Simulation summary

Crystal	Space group	System	Functional	Remark	Result	measured
CO₂-I	-	[110] axis strained uniaxially by +3%	r²SCAN+D3(BJ)	doubtful	direction-averaged hole mass mh (harmonic mean) 4.102 mₑ	-
PtAuAg₂	#166	+2.4% [0001] uniaxial strain, lateral dimensions fixed	BEEF-vdW	-	average DOS within approximately ±0.2 eV of the Fermi level 0.353 states/eV per atom; mean carrier speed at the Fermi energy 9.529 10⁵ m/s	-
Na2O	P42/mnm	-	DFT (LDA)	-	enthalpy of formation -1.48 eV/atom	Na2O (Fm-3m): formation enthalpy -415.9 kJ/mol (298 K)
L12 MnPt₃	#221	magnetic configuration: parallel	BEEF-vdW	-	magnetic moment 1.11 Bohr magnetons per atom	MnPt3 (Cu3Au type, Pm-3m): saturation moment per atom 1.03 μB (77 K)
TlNO₂	#152	-	DFT (r2SCAN)	-	average volume per atom 16.3 Å³ per atom	-
Ge₂Ga₂Te₅	#164	+1% equibiaxial strain in (0001)	optB88-vdW	-	average DOS within approximately ±0.2 eV of the Fermi level 0.334 states/eV per atom	-
Ru2CoNiAl4	P4mm	-	TM	-	average volume per atom 12.4 Å³ per atom	-
In₂SeS	#187	+2% equibiaxial strain in (0001)	r²SCAN+D3(BJ)	-	direction-averaged hole mass mh (harmonic mean) 0.214 mₑ; strain energy 6.073 meV/atom; avg. in-plane stress (+ = tension) 1.692 GPa	-
GaBN₂	#115	[110] axis strained uniaxially by -1%	DFT-PBEsol	-	strain energy 0.848 meV/atom; uniaxial normal stress (compression negative) -3.067 GPa	-
CoAgCu₃	#160	ε_biax = -3% in the (0001) plane, all other strains zero	DFT (r2SCAN)	-	average DOS within approximately ±0.2 eV of the Fermi level 0.400 states/eV per atom; electron spin polarization in an energy window around EF -34.84 %; largest local spin magnetic moment μ_spin 1.909 μB; strain energy 31.30 meV/atom; avg. in-plane stress (+ = tension) -14.04 GPa	-
Ni₂AgCu₂Al₅	#12	-	EAM (force field)	doubtful: it relaxed to a cell whose proportions differ from the given one's by over 8%	incompressibility 86 GPa	-
Mn₇Pd₉	#139	under 12 GPa	DFT (r2SCAN)	not the ground state	average volume per atom 14.0 Å³ per atom	-
β-Cr₂N	-	-2.4% [0001] uniaxial strain, lateral dimensions fixed	PBEsol+DMFT	-	long-time d-shell moment in the paramagnet (maximum over sites) 0.423 μB; max. instantaneous d moment 2.042 μB; effective mass enhancement 1.504	-
SrZnO₂	#166	-	r²SCAN+D3(BJ)	-	theoretical band gap 2.76 eV	SrZnO2 (Pnma): band gap 3.95 eV (nanostructure, optical absorption edge)
Pd₄In	#74	-	DFT (r2SCAN)	-	mass per unit volume 11.23 g/cm³; average nearest-neighbor distance ⟨dNN⟩ 2.665 angstrom; length of lattice vector a 4.332 angstrom; lattice parameter b 5.454 angstrom; c-axis length 13.53 angstrom; Pd-site bond distance averaged over the first neighbor shell 2.831 angstrom	-
Zr₂TiCo₃Cu₆	#69	-0.8% equibiaxial strain in (001)	HISS	-	average DOS within approximately ±0.4 eV of the Fermi level 0.254 states/eV per atom	-
InAlAsSb	P4/mmm	-	OFR2	-	average volume per atom 23.0 Å³ per atom	-
LaIr₂In₉	#191	-	TM	-	average DOS within approximately ±0.4 eV of the Fermi level 0.420 states/eV per atom	-
MoReS₄	#187	-	HLE17	-	magnetic moment 0.15 Bohr magnetons per atom	-
C8H6BrN3O2	P-1	-	r²SCAN+D3(BJ)	without LO-TO splitting	highest-frequency Γ mode without LO–TO splitting 3195 cm^-1	-
F	#87	under 4 GPa	rev-vdW-DF2	-	effective mass of electrons 2.05 mₑ	-
Mg₂Hg₂ZnSe₅	#44	-	PET-MAD-S 1.6 (machine-learned potential)	-	isotropic shear modulus μ (Hill approximation) 18.30 GPa; VRH-averaged elastic modulus E 48.85 GPa; Poisson's ratio νH in the Hill approximation 0.335; speed of sound (longitudinal, polycrystalline) 3.619 km s⁻¹; transverse acoustic velocity vT in polycrystalline form 1.804 km s⁻¹; elastic-constant Debye temperature TD 201.2 K	-
NaAlTiSe4	I-4	-	DFT-PBEsol	-	elastic-constant Debye temperature TD 123.3 K	-
InB₃N₄	#38	+0.75% equibiaxial strain in (010)	B1WC	-	theoretical direct gap Eg,dir 2.118 eV	-
RuCo3Ge3Si	R3	-	hybrid DFT (HSE06)	-	average DOS within approximately ±0.2 eV of the Fermi level 0.127 states/eV per atom; electron spin polarization in an energy window around EF 100 %; largest local spin magnetic moment μ_spin 1.230 μB	-
ZnPbH₆	#166	-	PET-OMat-S (machine-learned potential)	-	average volume per atom 9.5 Å³ per atom	-
In₆Al₃GaP₁₀	#6	-3% equibiaxial strain in (100)	hybrid DFT (HSE06)	-	effective mass of electrons 0.38 mₑ	-
Al₂InGaSe₂S₂	#1	-	r²SCANh	-	theoretical band gap 2.32 eV	-
MnCo₁₅	#221	-	DFT (r2SCAN)	-	magnetic moment 2.00 Bohr magnetons per atom	-
C2H3AgClN	P21/m	-	DSH	-	theoretical band gap 6.39 eV	-
CdSe	R3m	-	revTPSS	-	average volume per atom 29.2 Å³ per atom	CdSe (P63mc): volume 28.05 Å³/atom (diffraction)
SnF4	C2/c	-	rVV10	-	theoretical band gap 2.74 eV	-